{"compound": "Fe2Co4AlGaC2", "space_group": "I4/mmm", "method": "r²SCAN", "volume [Å³/atom]": 10.6}
{"compound": "Sc6Bi3TeSe2", "space_group": "C2/m", "method": "HSE", "volume [Å³/atom]": 24.2}
{"compound": "SnGe₆Pb", "space_group": "R3m, rhombohedral", "method": "GGA-PBEsol", "remark": "without LO-TO splitting", "highest Γ-point phonon frequency [cm-1]": 259}
{"compound": "PdSb₂", "space_group": "Pnnm, orthorhombic", "system": "+1.2% uniaxial strain along [010]", "method": "HSE", "remark": "without LO-TO splitting", "highest Γ-point phonon frequency [cm-1]": 205}
{"compound": "Zr₃O₂S", "space_group": "P6₃/mmc, hexagonal", "system": "on the lattice of Zr3C2S", "method": "LDA", "density of states N(E) averaged over approximately EF ± 0.4 eV [states/eV per atom]": 0.581}
{"compound": "InAl₃Ga₂N₆", "space_group": "Cm, monoclinic", "method": "HSEsol", "computed minimum direct energy gap [eV]": 3.676}
{"compound": "CsKCaH₄", "space_group": "I4mm, tetragonal", "method": "GGA-PBEsol", "remark": "without LO-TO splitting", "highest Γ-point phonon frequency [cm-1]": 1156}
{"compound": "Ti2AlRh", "space_group": "P4/mmm", "method": "optB86b-vdW+SOC", "density of states N(E) averaged over approximately EF ± 0.2 eV [states/eV per atom]": 1.112}
{"compound": "Mg₂SiO₄", "space_group": "Fddd, orthorhombic", "method": "r²SCAN+D3(BJ)-ATM", "volume [Å³/atom]": 10.3, "observed": "Mg2SiO4 (Pnma): volume = 10.37 Å³/atom (298 K, diffraction)"}
{"compound": "RbTaSBr₄", "space_group": "C2, monoclinic", "method": "DD-r²SCANH", "computed minimum direct energy gap [eV]": 4.106}
{"compound": "Ti₂Sn", "space_group": "P6₃/mmc, hexagonal", "method": "r²SCAN", "volume [Å³/atom]": 18.2, "observed": "volume = 17.81 Å³/atom (diffraction)"}
{"compound": "Sc2In2AlN5", "space_group": "R3m", "method": "HISS", "computed bandgap energy [eV]": 3.61}
{"compound": "Fe₆AlGaSi₄", "space_group": "I4/mmm, tetragonal", "method": "HSEsol", "computed bandgap energy [eV]": 0.00}
{"compound": "Ta₄VN₅", "space_group": "P-6m2, hexagonal", "method": "vdW-DF-cx", "remark": "doubtful: it includes the strain energy of another functional's geometry", "formation energy from the elements [eV per atom]": -1.59}
{"compound": "LaH₂I", "space_group": "R-3m, rhombohedral", "method": "HSE06+D3(BJ)", "volume [Å³/atom]": 19.5}
{"compound": "thortveitite (Sc2Si2O7)", "space_group": "C2/m", "system": "-1.2% biaxial strain in the (001) plane", "method": "SevenNet-l3i5 (machine-learned potential)", "strain energy Es [meV per atom]": 2.457, "⟨σ∥⟩ (tension positive) [GPa]": -2.798}
{"compound": "TaMoAs₂", "space_group": "Imm2, orthorhombic", "system": "+2% biaxial strain in the (100) plane, other dimensions held", "method": "SCAN+rVV10", "density of states N(E) averaged over approximately EF ± 0.2 eV [states/eV per atom]": 0.352, "⟨vF⟩ [10⁵ m/s]": 4.837, "strain energy Es [meV per atom]": 16.89, "⟨σ∥⟩ (tension positive) [GPa]": 8.048}
{"compound": "TiAuAl", "space_group": "F-43m, cubic", "method": "LDA", "Poisson's ratio νH in the Hill approximation": 0.308, "vL (polycrystal) [km s⁻¹]": 5.145, "polycrystalline shear wave velocity [km s⁻¹]": 2.711, "θD from the mean sound velocity [K]": 344.7}
{"compound": "AlBSb₂", "space_group": "P-4m2, tetragonal", "method": "PET-MAD-S 1.6 (machine-learned potential)", "volume [Å³/atom]": 23.5}
{"compound": "AgAlSe2", "space_group": "P-4m2", "system": "+1.2% biaxial strain in the (001) plane", "method": "MACE-MPA-0+D3(BJ) (machine-learned potential)", "strain energy Es [meV per atom]": 1.187, "⟨σ∥⟩ (tension positive) [GPa]": 0.649}
{"compound": "AgPd", "space_group": "P4/nmm", "system": "4 + 4 superlattice", "method": "HSE", "computed bandgap energy [eV]": 0.00}
{"compound": "Zr₃TiN₄O₂", "space_group": "Amm2, orthorhombic", "method": "r²SCAN", "orientationally averaged electronic relative permittivity εr,∞": 5.827, "static refractive index n(0) averaged over directions": 2.414}
{"compound": "ZnMnP", "space_group": "P4/nmm", "method": "GGA-PBEsol", "remark": "doubtful: it relaxed to a cell whose proportions differ from the given one's by over 8%", "formation energy from the elements [eV per atom]": -0.36}
{"compound": "WMoN", "space_group": "C2/m", "method": "v2-sregTM", "computed bandgap energy [eV]": 0.00}